Calculated properties

Task: estimate the DFT (PBE) result for HfNb2Si4Ta [Pmmm, no. 47].
Answer: formation energy -0.3 eV per atom

Q: What does PBE+D3(BJ) give for ordered AlTe0.25Se0.5S0.25 [P3m1, no. 156]?
A: The average volume per atom is 25 Å³ per atom.

Q: What does PET-MAD-S 1.6 (machine-learned potential) give for Cu6MoS8Sn [Pm, no. 6]?
A: The lowest optical phonon frequency at Γ (imaginary shown as negative) is 55.82 1/cm.

Q: What does optB88-vdW give for mercuric sulfide (HgS) [P3121, no. 152] (at 1 GPa)?
A: The N(E) within ~0.2 eV of E_F is 0.401 states/eV per atom.

Task: estimate the GFN1-xTB (tight binding) result for ordered Ga0.4Al0.6P0.6As0.4 [Cm, no. 8] (-1.5% biaxial strain in the (100) plane).
Answer: ΔE vs. the undeformed cell 4.096 meV/atom and avg. in-plane stress (+ = tension) -2.027 GPa

Q: What does PET-OMAD-S (machine-learned potential) give for Bi2SnTe4 [I-4m2, no. 119]?
A: The average volume per atom is 34 Å³ per atom.

Task: estimate the DFT (PBEsol) result for ordered LiTa0.5Nb0.5O3 [C2, no. 5] (-1% biaxial strain in the (100) plane).
Answer: unit cell dimension a 5.057 Å, length of lattice vector b 9.499 Å, unit-cell parameter c 4.994 Å, crystal density 5.452 g cm⁻³, average nearest-neighbour interatomic distance 1.982 Å and shortest Ta nearest-neighbour distance 1.961 Å

Task: estimate the PBE+U result for BaGd2Ta2O9 [Aea2].
Answer: net spin moment 0.0 μB per atom

Task: estimate the PBE+D3(BJ) result for Br3CuLi2 [P-3m1, no. 164].
Answer: formation energy -1.3 eV per atom

Q: What does SevenNet-l3i5 (machine-learned potential) give for ordered Al0.5Ga0.5P [P-4m2, no. 115] (P-4m2 order with 67% unlike pairs)?
A: The average volume per atom is 21 Å³ per atom.

Q: What does MACE-MPA-0 (machine-learned potential) give for Co2Cu3Ir2Ni [P1, no. 1] (+0.8% biaxial strain in the (001) plane)?
A: The ΔE vs. the undeformed cell is 1.859 meV/atom and the avg. in-plane stress (+ = tension) is 2.944 GPa.

Q: What does DFT (PBEsol) give for CCr3N3Ta [P3m1, no. 156] (-1.6% uniaxial strain along [0001]) (remark: without LO-TO splitting)?
A: The maximum zone-center phonon frequency (no LO-TO splitting) is 765 1/cm.

Task: estimate the r2SCAN meta-GGA result for In6N5P [P3m1, no. 156].
Answer: crystal density 6.407 g cm⁻³, average nearest-neighbour interatomic distance 2.197 Å, unit cell dimension a 3.634 Å, unit-cell parameter c 17.90 Å and In-site bond distance averaged over the first neighbor shell 2.190 Å

Q: What does DFT (PBEsol) give for AuGaIn2P4 [Pmm2, no. 25] (+2.4% biaxial strain in the (100) plane)?
A: The average volume per atom is 23 Å³ per atom.

Q: What does r2SCAN meta-GGA give for C5Ta4W [R-3m, no. 166]?
A: The average volume per atom is 11 Å³ per atom.

Task: estimate the DFT (PBE) result for fcc iron [Fm-3m, no. 225] (remark: not the ground state).
Answer: elastic tensor component C12 151.6 GPa, elastic tensor component C44 185.1 GPa, maximum local spin moment 1.066 μB, VRH Poisson's ratio 0.230, speed of sound (longitudinal, polycrystalline) 6.804 km s⁻¹ and aggregate shear-wave velocity V_S 4.028 km s⁻¹
As measured, it has a C12 of 122 GPa (fcc, 1428 K), a C44 of 77 GPa (γ (fcc), single crystal, 1428 K, adiabatic, approximate) and an ordered moment of 0.7 μB (γ, for Fe, neutron diffraction). As measured, Fe (Im-3m) has a longitudinal speed of sound of 5.85 km/s (polycrystal, 293 K). As measured, Fe (phase not stated) has a transverse speed of sound of 3240 m/s (Armco iron (commercially pure)). As measured, Fe (α) has a Poisson's ratio of 0.29 (298 K, isotropic solid).

Task: estimate the DFT (PBE) result for BaO6PbSn2 [Pmm2, no. 25] (at 8 GPa).
Answer: calculated VBM–CBM gap 1.3 eV

Q: What does r2SCAN meta-GGA give for K6Se4Zn [P63mc, no. 186] (at 0.5 GPa)?
A: The effective mass of electrons is 0.33 m_0.

Q: What does PBE0@PBE give for Al2LaLuO6 [P4/mmm, no. 123] (at 6 GPa)?
A: The calculated direct band gap is 5.898 eV.

Task: estimate the PW91 result for AgAlO12Sb4 [P2/m, no. 10] (+4.5% shear strain between [100] and [010]).
Answer: calculated VBM–CBM gap 0.0 eV

Q: What does rev-vdW-DF2 give for ordered GeS0.25Se0.5Te0.25 [Pm, no. 6] (+2% biaxial strain in the (001) plane)?
A: The hole conductivity effective mass (directional harmonic mean) is 0.864 m_0, the ΔE vs. the undeformed cell is 4.757 meV/atom and the avg. in-plane stress (+ = tension) is 1.541 GPa.

Task: estimate the PBE0@PBE result for Ag2GeS3 [Cmc21, no. 36].
Answer: calculated direct band gap 2.502 eV
In experiments on it, the smallest direct gap is 2.13 eV (powder, UV-vis diffuse reflectance).

Task: estimate the DFT (PBEsol) result for ordered Zr0.4Ti0.6N [R-3m, no. 166].
Answer: unit cell dimension a 3.082 Å, unit-cell parameter c 37.63 Å, crystal density 6.377 g cm⁻³, average nearest-neighbour interatomic distance 2.156 Å, shortest N nearest-neighbour distance 2.135 Å and maximum first-shell N–neighbour separation r_max 2.243 Å

Q: What does PET-MAD-S 1.6 (machine-learned potential) give for ordered Sn0.2Si0.3Ge0.5 [R3m, no. 160]?
A: The formation energy is 0.1 eV per atom.

Task: estimate the WC result for GeMgNi4 [P-6m2, no. 187].
Answer: average volume per atom 12 Å³ per atom

Q: What does PBE+U give for F4MnNi [Cmmm, no. 65]?
A: The effective mass of electrons is 2.36 m_0.

Q: What does rev-vdW-DF2 give for F6Na2TlW [Fm-3m, no. 225]?
A: The average volume per atom is 21 Å³ per atom.

Q: What does DFT (PBE) give for 4H-silicon carbide (+3.6% biaxial strain in the (0001) plane, other dimensions held)?
A: The static dielectric constant ε_0 is 11.
Experiment gives SiC (4H, P63mc) a static permittivity of 10 (298 K, undoped).

Q: What does HSE06 hybrid DFT give for a two-dimensional crystal of Bi2MnSe4?
A: The conduction band minimum below the vacuum level is 4.3 eV.

Q: What does r2SCAN meta-GGA give for Sn3SiGe4 [Cm] (+0.5% biaxial strain in the (001) plane)?
A: The ΔE vs. the undeformed cell is 0.443 meV/atom and the avg. in-plane stress (+ = tension) is 0.541 GPa.

Task: estimate the MACE-MPA-0 (machine-learned potential) result for ordered BiIn0.5Ga0.5O3 [P-6m2, no. 187] (remark: without LO-TO splitting).
Answer: maximum zone-center phonon frequency (no LO-TO splitting) 594 1/cm

Q: What does CHGNet 0.3.0 (machine-learned potential) give for S5TaV [Pm, no. 6] (at 7.5 GPa) (remark: doubtful: it relaxed to a cell whose proportions differ from the given one's by over 8%)?
A: The average volume per atom is 19 Å³ per atom.